| crystal | symmetry | case | theory | remark | result | measured |
|---|---|---|---|---|---|---|
| Ca6Y4CoNi15GaSi3 | P-1 | - | r²SCAN | - | volume 15.5 Å³/atom | - |
| GaHf6N3 | P21/m | - | r²SCAN | - | shear modulus 98 GPa; Young's modulus 247 GPa | - |
| Sr5Cu12ZrSi6Se24 | C2 | (010)-oriented surface | r²SCAN | - | surface energy 0.18 J/m2 | - |
| Rb3Mo2O8 | C2/c | - | r²SCAN+U | the magnetic order is undecided | largest atomic moment 0.43 μB; magnetisation 0.05 T; lead of parallel spins over the best other order 0.0 meV per magnetic atom | - |
| Cu3AuAl4O8 | R-3m | - | r²SCAN | - | volume 10.2 Å³/atom | - |
| CsKAl6O4N4 | I-42d | (110)-oriented surface | r²SCAN+rVV10 | - | work function 2.41 eV | - |
| PtRuTe4 | P21/c | (010)-oriented surface | r²SCAN+rVV10 | - | surface energy 0.62 J/m2 | - |
| LaNiIr | Imma | (013)-oriented surface, NM calculation | r²SCAN | - | work function 2.93 eV | - |
| hexagonal VB2 | - | dilute Al solute | r²SCAN | - | heat of solution of Al on B's site 4.27 eV; heat of solution of Al on B's site at saturation 4.27 eV; change of volume by one atom of Al on B's site 10.8 Å³ | - |
| TiCu2Zn | Fm-3m | - | r²SCAN | - | volume 13.1 Å³/atom | - |
| TiSi2 | I4/mmm | (110)-oriented surface | r²SCAN | - | surface energy 1.38 J/m2 | - |
| BaHoCuTe3 | Cmcm | - | HSE | - | volume 31.2 Å³/atom | - |
| Cs3Rh2Se4 | C2/c | - | r²SCAN | - | largest atomic moment 0.25 μB; magnetisation 0.00 T; lead of parallel spins over the best other order -5 meV per magnetic atom | - |
| Co2NbAl | Cmcm | - | r²SCAN | - | volume 13.2 Å³/atom | - |
| PtSi23O48 | Cmmm | - | r²SCAN0 | - | calculated band gap 6.39 eV | - |
| Na4Zn3S5 | Pnma | - | DD-RSH-CAM with spin-orbit coupling | - | calculated excess of the least direct gap over the band gap by DD-RSH-CAM 0.00 eV | - |
| Mg3NiTi4N8 | P-4m2 | - | r²SCAN | - | net magnetic moment 0.00 μB/atom | - |
| La3NbO7 | Cmcm | - | HSE | - | net magnetic moment 0.00 μB/atom | - |
| Ag2ZnSiO4 | Pc | - | r²SCAN | - | volume 13.0 Å³/atom | volume = 12.98 Å³/atom (diffraction) |
| Au5Bi2Sb4 | C2/c | (021)-oriented surface | r²SCAN+D4 | - | surface energy 0.60 J/m2 | - |
| Sc2V3C4 | I4/m | - | r²SCAN | - | formation energy -0.64 eV/atom | - |
| Tb4As2Se3 | Cm | elements: metals | r²SCAN+rVV10 | another defect is cheaper | energy of the cheapest swap of two unlike atoms 4.27 eV | - |
| Rh2Pd6Zn6Te | P4mm | - | r²SCAN | - | density 10.10 g/cm³; cohesive energy 3.59 eV/atom; states at Fermi level 0.23 per eV per atom | - |
| CrHf2N4 | Pbam | - | r²SCAN | - | volume 10.7 Å³/atom | - |